Computed values

1. Al2As3In4NSb2 (Pm, No. 6): HSE E_f -0.16 eV per atom
2. YVO4 (I41/amd): GGA-PBEsol static relative permittivity 11.6 [lab value: static permittivity 9.9 (polycrystal, microwave dielectric measurement)]
3. Ba3Ca2Eu3Mg4 (I4/mmm, No. 139): MACE-MPA-0 (machine-learned potential) (remark: not the ground state) mean atomic volume 40.7 Å³ per atom
4. Ca4ZnIn (P4/mmm): r²SCAN electronic density of states near the Fermi level (within about 0.2 eV) 0.687 states/eV per atom, unscreened plasma energy averaged over polarisation directions 4.236 eV, unscreened plasma energy in the basal plane 4.288 eV, c-axis Drude plasma frequency 4.128 eV, ρ0λ averaged over transport directions 16.28 10⁻¹⁶ Ω m², basal-plane ρλ 16.54 10⁻¹⁶ Ω m²
5. Y2AlN3 (P-3m1), on the lattice of Sc2AlN3: DFT-LDA electronic density of states near the Fermi level (within about 0.2 eV) 0.021 states/eV per atom
6. Ag4CsKRb2Se4 (C2/m, No. 12): GGA-PBEsol (remark: without LO-TO splitting) maximum zone-center phonon frequency (no LO-TO splitting) 178 1/cm
7. As2BaCrNi (I-4m2, No. 119), P = 16 GPa: GGA-PBEsol (remark: without LO-TO splitting) maximum zone-center phonon frequency (no LO-TO splitting) 362 1/cm
8. AlGa2La4 (R-3m, No. 166): r²SCAN+SOC electronic density of states near the Fermi level (within about 0.2 eV) 1.003 states/eV per atom
9. CrNaS4Ti (Cm, No. 8): r²SCAN mean atomic volume 20.4 Å³ per atom
10. NNbTa (P4/nmm, No. 129): DFT-LDA computed bandgap energy 0.00 eV
11. rock-salt cadmium selenide: PBEsol+D3(BJ) electronic density of states near the Fermi level (within about 0.4 eV) 0.291 states/eV per atom
12. FeIr5 (Cmmm), -1.2% uniaxial strain along [100]: PBEsol+DMFT computed bandgap energy 0.00 eV